| formula | space group | system | method | remark | mean atomic volume [Å³/atom] | experiment |
|---|---|---|---|---|---|---|
| Zn$_2$HgTe$_3$ | #1 | - | PBEsol | - | 26.8 | - |
| Ni5Cu7 | P3m1 | +2.4% biaxial strain in the (0001) plane | MEAM (force field) | - | 11.8 | - |
| Zn$_3$Al$_2$O$_6$ | #160 | - | PBEsol | - | 10.5 | - |
| CsAg$_2$AuS$_2$ | #15 | - | MACE-MPA-0 (machine-learned potential) | - | 32.4 | - |
| Cu4Al3 | Immm | - | PBEsol | - | 12.8 | - |
| CaAg$_4$P$_2$ | #166 | - | PET-MAD-S 1.6 (machine-learned potential) | - | 18.9 | - |
| COSe | R3m | +4.5% biaxial strain in the (10-10) plane | LDA | - | 21.0 | - |
| tetracobalt nitride | #221 | at a pressure of 8 GPa | WC | - | 9.7 | - |
| C$_8$H$_6$N$_2$S$_6$ | #14 | - | r2SCAN+D3(BJ) | - | 13.4 | volume = 13.60 Å³/atom (150 K, diffraction) |
| face-centered cubic elemental rhodium | - | biaxially strained by -1% in the (110) plane | HSE06 | - | 13.3 | unstrained Rh (Fm-3m): volume = 13.75 Å³/atom (diffraction) |
| Sc$_3$Hf$_2$TaIr$_6$ | #65 | - | optB88-vdW | - | 17.0 | - |
| Cd$_6$ZnTe$_7$ | #160 | - | Stillinger-Weber (force field) | - | 33.1 | - |
| RbCuInF6 | P312, no. 149 | - | PBEsol | - | 17.6 | - |
| LiLa$_2$RuO$_6$ | #14 | - | r2SCAN | - | 12.3 | volume = 12.20 Å³/atom (diffraction) |
| Hf$_4$NiPd$_7$Zn$_4$ | #215 | - | r2SCAN | - | 15.8 | - |
| Ru2PtAl3 | Cmmm | - | r2SCAN | - | 13.5 | - |
| Cd$_4$OS$_3$ | #31 | -1.5% axial strain in the [100] direction | SevenNet-l3i5 (machine-learned potential) | - | 23.4 | - |
| monoclinic strontium monoaluminate | - | biaxially strained by -0.5% in the (010) plane | rigid-ion Morse (force field) | - | 13.2 | unstrained SrAl2O4 (P21): volume = 13.71 Å³/atom (diffraction) |
| TiPt$_8$ | #139 | - | MEAM (force field) | - | 15.2 | volume = 14.96 Å³/atom (diffraction) |
| Ba$_2$Au$_4$InSi$_3$ | #115 | - | HSE06 | - | 22.4 | - |
| beta-magnesium molybdate | #12 | - | r2SCAN | - | 13.3 | volume = 13.23 Å³/atom (293 K, diffraction) |
| Ta2Cr | I4/mmm | - | SCAN | - | 15.5 | - |
| Mg$_2$SnZnO$_4$ | #10 | at a pressure of 4 GPa | r2SCAN | - | 11.1 | - |
| IrPtAg$_2$Al$_4$ | #99 | +3% axial strain in the [100] direction | MS-PBEl | - | 15.1 | - |
| ordered In$_{0.5}$Ga$_{0.5}$S$_{0.25}$Se$_{0.75}$ | #6 | biaxially strained by -3.6% in the (001) plane | PET-OMAD-S+D3(BJ) (machine-learned potential) | - | 23.0 | - |
| Fe$_2$MnPd | #225 | - | MS-PBEl | - | 13.2 | - |
| In7P6Sb | Cm | - | r2SCAN | - | 26.9 | - |
| Na$_2$MnSiSe$_4$ | #81 | - | PBEsol | doubtful: it relaxed to a cell whose proportions differ from the given one's by over 8% | 25.5 | - |
| NaLaNiCuAs$_2$ | #187 | biaxially strained by +1.6% in the (0001) plane | r2SCAN | - | 20.7 | - |
| SnPtS$_4$ | #156 | biaxially strained by -1% in the (0001) plane | PET-OMAD-S+D3(BJ) (machine-learned potential) | doubtful: it relaxed to a cell whose proportions differ from the given one's by over 8% | 18.7 | - |
| Sc$_4$P$_3$S | #65 | biaxially strained by -1.6% in the (100) plane | SevenNet-0 (machine-learned potential) | - | 18.3 | - |
| oxalonitrile | #61 | - | HSE06+D3 | - | 17.4 | - |